| Compound | Symmetry | System | Method | Remark | Result | observed |
|---|---|---|---|---|---|---|
| WCl2Br2 | Immm | neutral W-on-Br antisite (site 1 of 2), 30-atom cell | rev-vdW-DF2 | - | net μ$_{spin}$ per cell 1.075 Bohr magnetons; largest single-site spin moment (m$_{max}$) 0.636 Bohr magnetons | - |
| orthorhombic Ta$_{2}$WMo$_{2}$(010) | Fmm2 | 6.8 Å slab | PET-MAD-S 1.6 (machine-learned potential) | - | surface energy per unit area 2.86 J/m^2 | - |
| orthorhombic Na$_{3}$Ca$_{2}$BiO$_{6}$ | Fddd | - | HSE06 | - | length of lattice vector a 6.708 Å; b-axis length 9.634 Å; lattice constant c 19.96 Å; density 4.676 g/cm³; ⟨d$_{NN}$⟩ 2.235 Å; min. internuclear distance 2.118 Å | a = 6.704, b = 9.625, c = 19.947 Å (294 K, diffraction, on the paper's own axes) |
| monoclinic UCd$_{2}$O$_{5}$ | C2/c | - | SOGGA11 | - | calculated widest band gap in the vicinity of the Fermi level 2.065 eV; calculated energy of the lowest unoccupied state relative to the highest occupied state 2.065 eV | - |
| orthorhombic FeCoNi$_{6}$ | Cmcm | - | PBEsol+DMFT | - | calculated energy gap 0.00 eV | - |
| Co4PdAl5 | P4/mmm | (110) surface, 4.0 Å film | r²SCAN | - | electron work function 4.82 eV | - |
| rhombohedral ordered Cd$_{0.25}$Zn$_{0.75}$S(11-20) | R3m | 3.9 Å slab | r²SCAN | - | VBM depth below vacuum 6.40 eV | - |
| tetragonal ordered Ba$_{0.5}$Ca$_{0.5}$RhGe | P4mm | neutral rhodium vacancy (V$_{\mathrm{Rh}}$), 24-site supercell | r²SCAN+SOC | - | electronic DOS in a window of about ±0.4 eV centered on the Fermi energy 0.551 states/eV per atom | - |
| rhombohedral Hf$_{3}$Ti$_{2}$C$_{2}$N$_{3}$ | R-3m | neutral carbon vacancy (V$_{\mathrm{C}}$), 40-atom simulation cell, with respect to the elemental phases | r²SCAN+SOC | doubtful: it includes the strain energy of another functional's geometry | defect formation energy 1.67 eV | - |
| monoclinic Ta$_{2}$Te$_{2}$Se | C2/m | 2D slab, 2-layer slab | HSE06+D3(BJ) | - | calculated energy gap 0.00 eV | - |
| cubic SrIrSi | P2$_{1}$3 | - | PET-MAD-S 1.6 (machine-learned potential) | without LO-TO splitting | highest-frequency Γ mode without LO–TO splitting 416 1/cm | - |
| rutile RuO$_{2}$ | - | substitutional phosphorus on the ruthenium site (P$_{\mathrm{Ru}}$), doped with 12.5% phosphorus | r²SCAN | - | length of lattice vector a 4.454 Å; lattice constant c 3.034 Å; average nearest-neighbor distance at the 6-coordinate dopant site 1.743 Å; ΔV/V (per-atom volumes) -3.469 % | - |
| VPd | P4/nmm | (100) surface, 13.8 Å film | r²SCAN | doubtful: a missing or small moment may come from starting with too little spin, or none | electron work function 4.15 eV | - |
| hexagonal Co$_{2}$As | P-62m | substitutional silicon on the arsenic site (Si$_{\mathrm{As}}$) (site 1 of 2), 1/9 substitution | PBEsol | - | length of lattice vector a 5.890 Å; lattice constant c 3.461 Å; average nearest-neighbor distance at the 9-coordinate dopant site 2.288 Å; ΔV/V (per-atom volumes) -0.731 % | - |
| tetragonal LaIrSbO | P4/nmm | - | SevenNet-0 (machine-learned potential) | - | E$_{form}$ -1.82 eV per atom | - |
| monoclinic ScAgF$_{4}$(010) | P2$_{1}$/c | 7.8 Å slab | r²SCAN | doubtful: it includes the strain energy of another functional's geometry | surface energy per unit area 0.66 J/m^2 | - |